First-principles data

| compound | symmetry | experimental value | theory | superconducting transition temperature from anisotropic Eliashberg theory with the r2SCAN functional [K] |
|---|---|---|---|---|
| Ti2InN | R-3m | Ti2InN (Cr2AlC type, P63/mmc): superconducting temperature = 7.3 K (polycrystal, resistivity) | anisotropic Eliashberg theory in r2SCAN | 6.9 |
| La2TlH2 | I4/mmm | - | anisotropic Eliashberg theory in r2SCAN | 0.5 |
| Pt7Ga | Fm-3m | - | anisotropic Eliashberg theory in r2SCAN | 1.8 |
| CaGa | Cmcm | - | anisotropic Eliashberg theory in r2SCAN | 1.4 |
| ThCr2Si2-type YIr2Si2 | - | YIr2Si2 (P4/nmm): superconducting temperature = 2.52 K (by heat capacity, on a polycrystal) | anisotropic Eliashberg theory in r2SCAN | 0.1 |
| LiPtTe | F-43m | - | anisotropic Eliashberg theory in r2SCAN | 2.1 |
| Mg2IrH6 | Fm-3m | - | anisotropic Eliashberg theory in r2SCAN | 110.9 |
| CuBe3 | P63/mmc | - | anisotropic Eliashberg theory in r2SCAN | 1.3 |
| MgAl2B6 | P6/mmm | - | anisotropic Eliashberg theory in r2SCAN | 0.0 |
| CaBeSi | P-6m2 | - | anisotropic Eliashberg theory in r2SCAN | 1.5 |
| beryllium | P-3m1 | Be (P63/mmc): superconducting temperature = 0.026 K | anisotropic Eliashberg theory in r2SCAN | 0.0 |
| Sc3AlO | Pm-3m | - | anisotropic Eliashberg theory in r2SCAN | 0.8 |